C4H9NO4Se (space group Pc), at 4 GPa by HISS => effective mass of electrons 1.65 mₑ
Cr3HfCN3 (space group P4/mmm) by r2SCAN => V/N 10.0 Å3/atom
Au₂Al₃Zn (space group Pn3̄m, no. 224) by optB88-vdW (remark: doubtful) => density of states within about 0.4 eV of the Fermi energy 0.352 states/eV per atom
K₃ScH₂F₄ (space group C2/m, no. 12) by AM05 => calculated band-gap energy 3.64 eV
TaCo₂ (space group Fd3̄m, no. 227) by EAM (force field) => V/N 13.0 Å3/atom; vs measured: volume 12.59 Å³/atom (diffraction)
Sr₄AuZn₃ (space group Pmm2, no. 25), -2% biaxial strain parallel to (001) by HSE06 => density of states within about 0.2 eV of the Fermi energy 0.672 states/eV per atom, average in-plane stress (tensile positive) -0.846 GPa
Ba₂SnTe₃ (space group P3̄m1, no. 164) by PBEsol (remark: doubtful) => mh* (harmonic average over directions) 0.614 mₑ
Rb3OsS4 (space group I4/mmm) by r2SCAN => E_form -0.69 eV/atom
BiSbSeTe₂, two-dimensional (2D) nanosheet by HSE06@PBE => calculated band-gap energy 1.21 eV
chalcopyrite AgGaSe2 (space group I-42d) by HSE06 => unit-cell parameter a 6.020 angstrom, length of lattice vector c 11.06 angstrom, density ρ 5.560 g/cc, average nearest-neighbor distance ⟨dNN⟩ 2.484 angstrom, shortest bond length from Se to its first coordination sphere 2.424 angstrom, maximum distance from Se to its first-shell neighbors 2.663 angstrom; vs measured: a = 5.991, c = 10.885 Å (chalcopyrite, 301 K, X-ray powder diffraction), density 5.84 g/cm³ (chalcopyrite, X-ray)
scandium(III) fluoride (ScF₃) (space group Pm3̄m, no. 221), -1% strain applied along the [110] axis by PBEsol (remark: without LO-TO splitting) => highest phonon wavenumber at q = 0 (without LO–TO splitting) 463 cm⁻¹; vs measured: unstrained ScF3 (Pm-3m): highest zone-centre phonon 520 cm⁻¹ (powder, infrared absorption band)
Ca₃AlNSb₂ (space group Immm, no. 71) by revTPSS => density of states within about 0.2 eV of the Fermi energy 0.127 states/eV per atom
FeZnGe₂O₆ (space group R3, no. 146) by HSE06 => calculated band-gap energy 0.00 eV
Rh₄Ni₃PtGe₄ (space group P4̄3m, no. 215), at a pressure of 6 GPa by HSE06 => density of states within about 0.4 eV of the Fermi energy 0.336 states/eV per atom
K₂HgSiTe₄ (space group I4̄2m, no. 121), +0.75% strain applied along the [001] axis by PBE0 => calculated band-gap energy 2.26 eV
LaNiSn₂ (space group Cmcm, no. 63) by r2SCAN => unit-cell parameter a 4.530 angstrom, cell parameter along the b axis 18.30 angstrom, length of lattice vector c 4.548 angstrom, density ρ 7.664 g/cc, average nearest-neighbor distance ⟨dNN⟩ 2.739 angstrom